DFT results

crystal  symmetry  case  method  result  lab value
NiCaO  P4$_2$/mmc  in the CaNiN lattice  optB86b-vdW  largest spin moment on one atom 0.000 μB  -
wolframite-type NbFeO$_4$  -  biaxially strained by +2% in the (001) plane  DFT-PBEsol  largest spin moment on one atom 3.966 μB; energy relative to the unstrained cell 7.188 meV/atom; mean in-plane stress, positive in tension 5.418 GPa  -
HoSI  Pmmn  -  rev-vdW-DF2  largest spin moment on one atom 3.729 μB  -
VMg$_5$O$_6$  C2/m  -  DFT-HSE06  largest spin moment on one atom 2.631 μB  -
NpOSe  P4/nmm  under uniaxial strain of +2.4% in the [100] direction, other dimensions fixed  TASK  largest spin moment on one atom 3.382 μB  -
C$_{10}$H$_2$CuF$_{12}$O$_4$  P-1  under an applied pressure of 4 GPa  optB86b-vdW  largest spin moment on one atom 0.564 μB  -
ErOF  R-3m  -  r2SCAN+SOC  largest spin moment on one atom 2.859 μB; largest orbital moment on one atom, in size 0.939 μB  -
CrCa$_2$SbO$_6$  C2/m  -  DFT-HSE06  largest spin moment on one atom 2.837 μB  CrCa2SbO6 (P21/c): ordered moment 2.6 μB (for Cr, low-temperature neutron powder diffraction)
VPtS4  Cm  spins up-up-down  HSE06+D3(BJ)  largest spin moment on one atom 1.120 μB  -
C$_5$H$_{13}$Cl$_3$N$_2$Mn  P2$_1$  -  r2SCAN+D3(BJ)  largest spin moment on one atom 4.268 μB  -
VMo$_2$Se$_2$Te$_4$  P3m1  -  revTPSS  largest spin moment on one atom 1.074 μB  -
CuO₆Pb₂W  C2/m  -  DFT-HSE06  largest spin moment on one atom 0.793 μB  -